How well do first-principles methods describe C12H6N2S3 (P-1)?

Volume: calculated: r2SCAN+rVV10 11.99 Å³/atom | expt.: 12.46 Å³/atom (150 K, diffraction)